DFT results

OFR2 predicts that SrSbAsO6 (space group P312) has a mean electron mass of 0.41 electron masses.

optPBE-vdW predicts that Ni2AuIn (space group P4/mmm) has an elastic constant C44 of 76.06 GPa, a Poisson's ratio (Hill average) of 0.327, a longitudinal speed of sound in a polycrystal of 4.196 km/s, a transverse speed of sound in a polycrystal of 2.129 km/s and an elastic Debye temperature of 287.6 K.

r2SCAN+D3(BJ)-ATM predicts that TiO2(B) (space group C2/m) has a mean electronic relative permittivity of 5.533 and a long-wavelength refractive index (mean over directions) of 2.352. Experiment gives TiO2 (P42/mnm) an electronic permittivity of 6.34 (average over crystal directions). Experiment gives TiO2 (phase not stated) a refractive index of 2.71 (average index).

HSE gives Sr2TaNbO7 (space group Cm) a computed band gap of 5.80 eV.

r²SCAN predicts that ZrSnGe2O8 (space group Imm2) has a density of 6.115 g/cm³, a mean distance to the nearest neighbour of 1.908 Å, a lattice constant a of 6.502 Å, a lattice constant b of 6.579 Å, a lattice constant c of 6.135 Å and a mean distance from the Zr site to its 6 nearest neighbours of 2.074 Å.

LDA predicts that LiYCu4 (space group F-43m) has a density of states within about 0.2 eV of the Fermi level of 0.599 states/eV per atom.

r²SCAN predicts that Pt7Cu (space group Fm-3m) has a volume of 14.9 Å³ per atom. Measurements on it find a volume of 14.77 Å³/atom (diffraction).

r²SCAN predicts that chalcopyrite CuInTe2 (sheared by +3.6% between the [110] and [001] axes) has a lowest optical phonon at the zone centre (negative if imaginary) of 51.19 cm⁻¹.

GGA-PBEsol predicts that Al2GaN3 (space group R3) has an energy of formation of -1.17 eV per atom.

r²SCAN gives ZrRhNiCu (space group Pmmm) a lowest optical phonon at the zone centre (negative if imaginary) of 149.2 cm⁻¹.

AM05 predicts that HfTi2Os3Al6 (space group Imm2) has an energy of formation of -0.49 eV per atom.

AM05 gives beta1-Cu3Al (space group Fm-3m) a density of states within about 0.2 eV of the Fermi level of 0.264 states/eV per atom and a mean Fermi velocity of 11.88 10⁵ m/s.